| compound | symmetry | case | method | remark | result | lab value |
|---|---|---|---|---|---|---|
| cubic BaTiO3 | Pm-3m, no. 221 | - | DFT-r2SCAN | - | electron effective mass 0.62 m0 | BaTiO3 (phase not stated): electron mass 10 m_e (smallest effective mass, slightly oxygen-deficient) |
| Pb2ZrTiO6 | P4mm | -3.6% biaxial strain in the (100) plane | DFT-PBEsol | - | volume 13 A^3/atom | - |
| K2TaNbO6 | P4/mmm | +3% shear strain between [110] and [001] | HSE06@PBE | - | computed min. direct gap 3.844 eV | - |
| tetragonal CaIn2Si2 | P4mm, no. 99 | - | DFT-PBEsol | doubtful | average DOS within approximately ±0.2 eV of the Fermi level 0.149 states/eV per atom | - |
| hexagonal Ga3V3N8 | P-6, no. 174 | uniaxial [11-20] strain of -1.6% | DFT-PBEsol | - | cell parameter along the c axis 3.142 Å; crystallographic density Dx 4.398 g cm⁻³; ⟨dNN⟩ 1.788 Å; minimum first-shell coordination distance d_min of V 1.729 Å; maximum first-shell V–neighbour separation r_max 1.866 Å; strain averaged over the two transverse directions 0.584 % | - |
| spherocobaltite (CoCO3) | - | FM state | DFT-PBE | - | volume 10 A^3/atom | CoCO3 (R-3c): volume 9.39 Å³/atom (diffraction) |
| orthorhombic PtAuGe2 | Pnnm, no. 58 | - | DFT-r2SCAN | - | average DOS within approximately ±0.2 eV of the Fermi level 0.340 states/eV per atom | - |
| monoclinic LaTi2BiO6 | Cm, no. 8 | - | SevenNet-l3i5 (machine-learned potential) | - | ΔEf -2.6 eV/atom | - |
| RuIrGeSi | P4mm | - | DFT-PBEsol | - | a-axis lattice constant 2.898 Å; cell parameter along the c axis 6.366 Å; crystallographic density Dx 12.23 g cm⁻³; ⟨dNN⟩ 2.536 Å | - |
| Al4PAs2Sb | Pmm2 | +3% biaxial strain in the (001) plane, other dimensions held | DFT-PBEsol | - | electron effective mass 0.20 m0 | - |
| hexagonal Ru6MoSi6 | P6/mmm, no. 191 | - | r2SCAN+rVV10 | - | volume 14 A^3/atom | - |
| tetragonal In5N2P2As | I-4m2, no. 119 | - | DFT (LDA) | doubtful: it includes the strain energy of another functional's geometry | ΔEf 0.0 eV/atom | - |
| tetragonal HfSiTe | P4/nmm, no. 129 | - | PBE+D3(BJ) | - | volume 21 A^3/atom | volume 21.84 Å³/atom (diffraction) |
| rhombohedral NaInS2 | R-3m, no. 166 | +1% isotropic strain within the (0001) plane | HSE06@PBE | - | computed band gap Eg 2.8 eV | unstrained NaInS2 (R-3m): band gap 2.3 eV |
| tetragonal TiMoAl6 | P4/mmm, no. 123 | - | PET-MAD-S 1.6 (machine-learned potential) | - | volume 15 A^3/atom | - |
| PbHgS2 | R-3m | at 6 GPa | DFT (LDA) | - | ΔV/V -6.552 % | - |
| Ca2InTaO6 | I4/m | - | DFT-r2SCAN | - | crystallographic density Dx 6.135 g cm⁻³; ⟨dNN⟩ 2.088 Å; a-axis lattice constant 5.604 Å; cell parameter along the c axis 8.135 Å; mean Ca-site bond distance (CN = 8) 2.635 Å | - |
| rutile HfO2 | - | - | DFT-PBEsol | - | crystallographic density Dx 9.286 g cm⁻³; cell parameter along the c axis 3.215 Å | HfO2 (tetragonal, P42/nmc): density 10.01 g/cm³ (high-temperature phase) |
| trigonal W3Nb3Al2C4 | P3m1, no. 156 | - | DFT-PBE | - | average DOS within approximately ±0.4 eV of the Fermi level 0.481 states/eV per atom | - |
| hexagonal In2GaAlO6 | P-6m2, no. 187 | uniaxial [11-20] strain of +3% | HSE06+D3(BJ)-ATM | - | computed band gap Eg 3.7 eV | - |
| trigonal Zn8S4Se3Te | P3m1, no. 156 | - | DFT-r2SCAN | - | volume 22 A^3/atom | - |
| Cd4MnS5 | R3m | -3% biaxial strain in the (0001) plane, other dimensions held | DFT (LDA) | - | total magnetic moment per atom 0.5 μB/atom | - |
| wurtzite GaP | P63mc, no. 186 | - | DFT-r2SCAN | without LO-TO splitting | highest-frequency Γ mode without LO–TO splitting 375 cm-1 | GaP (F-43m): highest zone-centre phonon 364.8 cm⁻¹ (far-infrared ellipsometry) |
| AgIn | C2/m | - | revPBE | - | lowest ω_opt(Γ) (< 0 if imaginary) 57.71 cm-1 | - |